DFT-PBE predicts that In4PAs2Sb (space group Pmm2) (remark: without LO-TO splitting) has a top zone-centre optical mode of 288 1/cm.
DFT (LDA) gives Ag2In2NF (space group P4mm) (under 10 GPa pressure) a cell volume per atom of 14.4 Å³ per atom.
HSE06@PBE gives a 2D sheet of PbZrBr6 an ionization potential of 7.59 eV.
DFT (LDA) gives corundum-type Tl2O3 (remark: doubtful) a c44 of 31.95 GPa, a ν (Hill average) of 0.368, a longitudinal sound speed in the polycrystalline material of 4.106 km/s, a polycrystalline shear wave velocity of 1.875 km/s and a Debye temperature Θ_D from the average sound velocity of 260.0 K.
DFT-PBEsol gives Li4YTaO6 (space group C2) (under uniaxial strain of +0.8% in the [100] direction) a longest O–X distance (X = first-shell neighbor) of 2.419 angstrom and an avg. transverse strain ε_T of -0.155 %.
r2SCAN+D3(BJ) gives Cd2SnZnO4 (space group Pm) (+1.2% (001) biaxial strain) a cell volume per atom of 14.8 Å³ per atom.
PET-OMat-S (machine-learned potential) predicts that Cs2GeSnI6 (space group P4/m) (remark: without LO-TO splitting) has a top zone-centre optical mode of 110 1/cm.
When unstrained BaCd2P2 (P-3m1) is measured, the band gap is 1.46 eV (powder, photoluminescence). DFT-HSE06 predicts that BaCd2P2 (space group P-3m1) (-0.8% (0001) biaxial strain) has a calculated min. direct gap of 1.236 eV.
DFT-PBE gives ordered Ge0.125Si0.875 (space group Cmm2) (under 1.5 GPa pressure) a calculated min. direct gap of 0.359 eV.
DFT-PBEsol gives InGaAlN3 (space group Imm2) a cell volume per atom of 12.3 Å³ per atom.
Experimentally, WSe2 (P63/mmc) has a volume of 20.26 Å³/atom (diffraction). rVV10 gives 2H-WSe2 (space group P6_3/mmc) a cell volume per atom of 21.4 Å³ per atom.
DFT-HSE06 gives LiCuS (space group F-43m) a calculated min. direct gap of 2.404 eV.